DFT results

Crystal; Space group; Case; observed; Theory; Remark; Result
Pb2ZnNSb; P21/m, monoclinic; -; -; r2SCAN; doubtful; electronic density of states near the Fermi level (within about 0.2 eV) 0.305 states/eV per atom
phosphorus trifluoride (PF3); Ama2, orthorhombic; -; -; G0W0+BSE; -; "E_b (lowest direct exciton) 2.869 eV; E_opt (first bright exciton) 7.582 eV; n(589 nm) with excitonic effects 1.398"
dimorphite (As4S3); Pnma; at 1 GPa; As4S3 (Pnma) at ambient pressure: volume = 26.08 Å³/atom (diffraction); HSE06+D3; -; atomic volume 25.6 Å3/atom
Cs2CrBr6; Fm-3m; +1% uniaxial strain along [110]; -; r2SCAN; -; "mass density 4.282 g cm⁻³; average nearest-neighbor distance 2.787 angstrom; shortest Cr–neighbor distance in the first coordination shell 2.498 angstrom; longest Cr–X distance (X = first-shell neighbor) 2.503 angstrom; strain averaged over the two transverse directions -0.349 %"
Hf7AlN2; Fm-3m, cubic; -; -; LDA; -; "electronic density of states near the Fermi level (within about 0.2 eV) 0.792 states/eV per atom; Voigt–Reuss–Hill shear modulus 81.87 GPa; modulus of elasticity (Hill average) 212.5 GPa; stiffness matrix element C11 292.2 GPa; stiffness matrix element C12 116.5 GPa; stiffness matrix element C44 78.12 GPa"
Cu2CdGeSe2Te2; C2, monoclinic; biaxial ε_∥ = -1.6%, (010) plane; -; r2SCAN; -; atomic volume 25.5 Å3/atom
Cu2ZnSiO4; C2/m; -; -; GAM; doubtful; m_h* (harmonic average over directions) 2.415 m₀
TaPt6Pb; Amm2, orthorhombic; biaxial ε_∥ = -1%, (100) plane; -; r2SCAN; -; "electronic density of states near the Fermi level (within about 0.4 eV) 0.491 states/eV per atom; E_strain 2.621 meV per atom; mean biaxial stress (tension positive) -2.574 GPa"
HfVO4; P4/nmm; -; -; WC; -; calculated E_g 0.00 eV
Sb2TeO6; Ccce, orthorhombic; -; -; TASK; -; "m_h* (harmonic average over directions) 1.437 m₀; median optical transition energy E_med 6.941 eV"
Cu2CdSnSeTe3; Aem2, orthorhombic; -; -; PBEsol; -; atomic volume 28.0 Å3/atom
Ti4MoWSe2Te10; Cm, monoclinic; -; -; rVV10; -; atomic volume 26.8 Å3/atom
C10H12N2O8S2; P-1; -; -; LDA; -; calculated E_g 3.22 eV
Sr4Pd3Sn; Pmm2, orthorhombic; -; -; PET-OMat-S (machine-learned potential); -; "Voigt–Reuss–Hill shear modulus 13.97 GPa; modulus of elasticity (Hill average) 36.59 GPa; ν_VRH 0.310; polycrystalline longitudinal sound velocity 3.056 km s⁻¹; aggregate shear-wave velocity V_S 1.604 km s⁻¹; Debye temperature derived from elastic moduli 171.6 K"
AgCuZnGeTe4; I-4, tetragonal; biaxial ε_∥ = +1%, (001) plane; -; PBEsol; -; "electronic density of states near the Fermi level (within about 0.2 eV) 0.119 states/eV per atom; E_strain 0.886 meV per atom; mean biaxial stress (tension positive) 0.517 GPa"
C16H14IN3S2; P1; -; -; r²SCAN+rVV10; -; calculated E_g 2.80 eV